DFT results

Zn2AsBr, isolated sheet, bilayer, one layer rotated by 180°, Br directly above Br by HSEsol -> ionization potential 4.71 eV
La2AlGaO6 (P4/mmm), superlattice, 2/2 stacking by MACE-MPA-0 (machine-learned potential) -> volume 11.5 Å³/atom
Sb2Se2Te, isolated sheet, bilayer, one layer rotated by 180°, Se directly above Te by HSE06 -> ionization potential 5.53 eV
MnCoPtNi (Pmmm) by BLYP -> density of states within about 0.4 eV of the Fermi level 1.182 states/eV per atom, spin polarisation near the Fermi level -28.26 %, largest spin moment on one atom 3.363 μB
Li4Hf2TaV (Pmm2), superlattice, 2/2 stacking by PBEsol -> formation energy 0.40 eV/atom
ZnCdHg2S4 (Pm), superlattice, 3/3 stacking by PBEsol (remark: doubtful: the gap is so narrow that the bands may be inverted) -> hole mass (harmonic mean over directions) 0.133 m_e
4H-ZnSe by PET-OMAD-S (machine-learned potential) -> volume 22.4 Å³/atom [experiment: ZnSe (F-43m): volume = 22.55 Å³/atom (diffraction)]
Hf2CN (R-3m) by WC -> density of states within about 0.4 eV of the Fermi level 0.241 states/eV per atom
SnSe2, isolated sheet, parallel-stacked bilayer with Se directly above non-interfacial Se by HSE06@PBE -> ionization potential 6.42 eV
Sn2Ge2S4Se3Te (P3m1), 2 + 2 superlattice by PBE+D3(BJ) -> formation energy -0.28 eV/atom
TaNbGa6 (Cmmm), superlattice, 1/1 stacking by PBEsol (remark: doubtful: it includes the strain energy of another functional's geometry) -> formation energy -0.30 eV/atom
Pt2SSeTe2 (P3m1) by PBE+D3(BJ) -> formation energy -0.35 eV/atom
BiSbSe3, isolated sheet, bilayer, one layer rotated by 180°, Se directly above Sb by r2SCAN+rVV10 (remark: doubtful) -> ionization potential 5.49 eV
GeBi2SeTe3, isolated sheet by rev-vdW-DF2 (remark: doubtful) -> ionization potential 4.77 eV
Zr2SiGeO8 (I-4) by r2SCAN (remark: doubtful: it includes the strain energy of another functional's geometry) -> formation energy -3.12 eV/atom
WSe2, sheet, two layers, turned 180°, Se over a hollow by PBE+D3(BJ) -> calculated band gap 1.37 eV
Ag2CuIn (Pmm2) by MACE-MPA-0 (machine-learned potential) -> shear modulus (Hill average) 20.94 GPa, Young's modulus (Hill average) 57.65 GPa, Poisson's ratio (Hill average) 0.377, longitudinal speed of sound in a polycrystal 3.386 km/s, transverse speed of sound in a polycrystal 1.506 km/s, elastic Debye temperature 194.0 K
PtPdTe2Se2 (P2/m), 1 + 1 superlattice by rSCAN (remark: doubtful: it includes the strain energy of another functional's geometry) -> formation energy -0.35 eV/atom
CsSnCl2Br (P4/mmm) by PBE0 -> calculated band gap 1.84 eV [experiment: CsSnCl2Br (alloy, Pm-3m): band gap = 2.42 eV (diffuse reflectance)]
Zn2PI (R3m) by rVV10 (remark: doubtful: it includes the strain energy of another functional's geometry) -> formation energy -0.43 eV/atom
Li2TaNbN2Cl2 (P-6m2), superlattice, 1/1 stacking by r2SCAN+rVV10 (remark: doubtful: it includes the strain energy of another functional's geometry) -> formation energy -1.09 eV/atom
HfZrSiGeO8 (I-4), 1 + 1 superlattice by SevenNet-l3i5 (machine-learned potential) -> volume 10.4 Å³/atom
K2SeBr3Cl3 (R-3m), 2 + 2 superlattice by r2SCAN (remark: doubtful) -> hole mass (harmonic mean over directions) 1.521 m_e
MgCdZn2S3Te (Pmm2), superlattice, 3/3 stacking by PBE -> density 4.156 g/cm³, mean distance to the nearest neighbour 2.463 Å, lattice constant a 4.094 Å, lattice constant b 4.140 Å, lattice constant c 34.74 Å, mean distance from Cd to its 4 nearest neighbours 2.645 Å
PtS2, isolated sheet, two monolayers stacked with a 180° twist, sulfur above deeper-lying sulfur by PBE -> calculated band gap 1.03 eV
GaSe, sheet, two layers, parallel, Se over Se by LAK -> electron affinity 3.44 eV
CrS2 (I-42d) by PBE (remark: doubtful: the average over energy may be far from the value at the Fermi level itself, and can even change the other way) -> density of states within about 0.4 eV of the Fermi level 0.450 states/eV per atom, spin polarisation near the Fermi level 75.86 %
SnS2, isolated sheet, parallel-stacked bilayer with S directly above non-interfacial S by PBE+D3(BJ) -> electron affinity 5.22 eV
2H-CuScO2 by optB88-vdW (remark: doubtful: it includes the strain energy of another functional's geometry) -> formation energy -2.65 eV/atom
Cd2MgZnTe4 (I-4), superlattice, 1/1 stacking by HSE06@PBE -> calculated band gap 2.04 eV
La3Lu (Imm2) by r2SCAN+SOC (remark: doubtful: it includes the strain energy of another functional's geometry) -> formation energy 0.04 eV/atom
In2Ga2AsSb3 (Pmm2) by MACE-MPA-0+D3(BJ) (machine-learned potential) -> shear modulus (Hill average) 20.85 GPa, Young's modulus (Hill average) 54.92 GPa, highest zone-centre vibration of the computed cell 216.2 cm⁻¹, Poisson's ratio (Hill average) 0.317, Vickers hardness (empirical estimate) 3.148 GPa, longitudinal speed of sound in a polycrystal 3.736 km/s